DFT results

- NaCl-type cadmium(II) sulfide: GGA-PBEsol V/N 19.8 Å³ per atom [measured: CdS (F-43m): volume 24.81 Å³/atom (diffraction)]
- rhombohedral zinc metagermanate in R-3c, no. 167: MACE-MPA-0 (machine-learned potential) V/N 11.6 Å³ per atom
- gallium(III) phosphide: DFT-LDA V/N 19.6 Å³ per atom [measured: volume 20.24 Å³/atom (diffraction)]
- indium(III) phosphide, +3% uniaxial strain along [001]: Vashishta (force field) V/N 25.5 Å³ per atom [measured: unstrained InP (F-43m): volume 25.27 Å³/atom (diffraction)]
- rock-salt cesium fluoride, -3% biaxial strain in the (001) plane: DFT-LDA V/N 23.3 Å³ per atom [measured: unstrained CsF (Fm-3m): volume 27.11 Å³/atom (diffraction)]
- zinc-blende ZnS, at 3 GPa: AM05 V/N 18.6 Å³ per atom [measured: ZnS (F-43m) at ambient pressure: volume 19.78 Å³/atom (diffraction)]
- C in Fd-3m, -0.8% uniaxial strain along [001]: PET-OMat-S (machine-learned potential) V/N 5.7 Å³ per atom [measured: unstrained C (Fd-3m): volume 5.67 Å³/atom (293 K, diffraction)]
- B2 IrAl in Pm-3m, no. 221: GGA-PBE V/N 13.8 Å³ per atom
- bcc metallic lithium: GGA-PBEsol V/N 20.1 Å³ per atom [measured: volume 21.61 Å³/atom (293 K, diffraction)]
- tetragonal TiTaMo2 in P4mm, no. 99: AM05 V/N 15.9 Å³ per atom
- rhombohedral aluminium hydride in R-3c, no. 167: GGA-PBEsol V/N 8.0 Å³ per atom [measured: AlH3 (Pnnm): volume 9.52 Å³/atom (293 K, diffraction)]
- Sr2ClF3 in Pn-3m: vdW-DF-C09 V/N 19.6 Å³ per atom